{"formula": "monoclinic C₇H₃BrN₄", "sg": "P2₁", "case": "at 1.5 GPa", "xc": "HSE06+D3(BJ)", "CBM effective mass [m_e]": 2.79}
{"formula": "SrNiBr6", "sg": "R-3", "xc": "HSE06", "remark": "doubtful: two programs disagree under PBEsol", "ν (Hill average)": 0.337, "polycrystalline P-wave velocity [km/s]": 2.663, "vt (polycrystal) [km/s]": 1.321, "Debye temperature from elastic constants [K]": 142.2}
{"formula": "tetragonal NbW₂Ge₂", "sg": "P4/mbm", "xc": "revTPSS", "density of states within about 0.2 eV of the Fermi energy [states/eV per atom]": 0.756}
{"formula": "hexagonal cuprous chromite (CuCrO₂)", "sg": "P6₃/mmc", "case": "spins 90° spiral", "xc": "HSE06", "largest on-site spin moment [μB]": 2.896, "measured": "CuCrO2 (R-3m): ordered moment = 2.8 μB (for Cr, give or take 0.2, the largest moment of an elliptical helix, at 5 K, by neutron diffraction, on a single crystal)"}
{"formula": "MoWSi2C4", "sg": "P3m1", "xc": "r2SCAN", "density of states within about 0.2 eV of the Fermi energy [states/eV per atom]": 0.420}
{"formula": "Ti2MnRh2AuGa2", "sg": "P-4m2", "xc": "PET-OMat-S (machine-learned potential)", "atomic volume [Å³ per atom]": 14.5}
{"formula": "Sr4Se3", "sg": "R-3m", "xc": "rev-vdW-DF2", "bulk modulus K [GPa]": 33}
{"formula": "hexagonal BiAgCa", "sg": "P6₃mc", "case": "at 4 GPa", "xc": "HSE06", "atomic volume [Å³ per atom]": 24.9}
{"formula": "orthorhombic Fe₅Pt₆Co", "sg": "Cmmm", "xc": "PBEsol", "net magnetization [μ_B/atom]": 1.54}
{"formula": "HfZrTi2O8", "sg": "Cm", "case": "-2.4% biaxial strain in the (001) plane, other dimensions held", "xc": "BLYP", "theoretical energy band gap [eV]": 2.83}
{"formula": "tetragonal V₂SrCaO₆", "sg": "I4̄2m", "case": "at 4 GPa", "xc": "MACE-MPA-0 (machine-learned potential)", "atomic volume [Å³ per atom]": 11.4}
{"formula": "orthorhombic C₂F₃N", "sg": "Cmc2₁", "case": "at 3 GPa", "xc": "r2SCAN+D4", "theoretical energy band gap [eV]": 7.42}
{"formula": "Be3HgZn3Se7", "sg": "R3m", "case": "on the lattice of Be3HgZn3S7", "xc": "HSE06", "avg. NN distance rNN [Å]": 2.213, "mean first-shell distance ⟨R⟩ for the Se site [Å]": 2.259}
{"formula": "monoclinic BiInSe₂", "sg": "C2/c", "xc": "r2SCAN", "a [Å]": 17.89, "b lattice parameter [Å]": 3.817, "length of lattice vector c [Å]": 6.917, "mass per unit volume [g/cm^3]": 7.001, "avg. NN distance rNN [Å]": 2.737, "lattice angle β of the conventional cell [°]": 104.6}
{"formula": "Zr6PdGa", "sg": "Pm-3", "xc": "LAK", "remark": "doubtful: it includes the strain energy of another functional's geometry", "formation enthalpy [eV/atom]": -0.23}
{"formula": "PbMgZnSe3", "sg": "P3m1", "xc": "B3LYP", "theoretical direct gap Eg,dir [eV]": 2.547}